Computed values

According to PET-MAD-S 1.6 (machine-learned potential), MgCd5S2Te4 in P3m1 (remark: without LO-TO splitting) has a highest zone-center phonon frequency of 362 cm⁻¹. According to PET-MAD-S 1.6 (machine-learned potential), Rh2Ni2Mg3In in Fmmm (biaxially strained by -3% in the (100) plane) (remark: without LO-TO splitting) has a highest zone-center phonon frequency of 362 cm⁻¹. At the r2SCAN level, AgCu2Sn4 in R-3m shows a lattice constant a of 4.369 Å, a lattice constant c of 27.12 Å, a density of 7.886 g/cm³ and a mean distance to the nearest neighbour of 2.711 Å. According to PET-MAD-S 1.6 (machine-learned potential), Ga3AlBN5 in R3m has an elastic constant C44 of 99.46 GPa, a Poisson's ratio (Hill average) of 0.348, a Vickers hardness (empirical estimate) of 10.73 GPa, a longitudinal speed of sound in a polycrystal of 7.654 km/s, a transverse speed of sound in a polycrystal of 3.696 km/s and an elastic Debye temperature of 571.8 K. According to PBEsol, ZnIr2Sn2 in P-3m1 (remark: without LO-TO splitting) has a highest zone-center phonon frequency of 194 cm⁻¹. At the r2SCAN level, ordered Ba0.75Ca0.25Te in Cmmm (biaxially strained by +1% in the (001) plane) (remark: without LO-TO splitting) shows a highest zone-center phonon frequency of 152 cm⁻¹. At the vdW-DF-C09 level, BaCuSn in P63/mmc shows a volume of 29.1 Å³ per atom. At the r2SCAN level, NaCd2InS4 in I-42m shows a static dielectric constant of 8.1. According to r2SCAN, Cu2ZnHfS4 in I-42m (biaxially strained by +1.6% in the (001) plane) has a strain normal to the (001) plane of -2.237 %. According to HSE06, β-Si3N4 has a volume of 10.4 Å³ per atom. As measured, it has a volume of 10.42 Å³/atom (diffraction). At the MACE-MPA-0+D3(BJ) (machine-learned potential) level, BeCdGeS2O2 in C2 shows a bulk modulus of 76 GPa. At the Stillinger-Weber (force field) level, ordered HgSe0.5Te0.5 in R3m (biaxially strained by +3% in the (11-20) plane) shows an energy relative to the unstrained cell of 11.60 meV/atom and a mean in-plane stress, positive in tension of 1.941 GPa.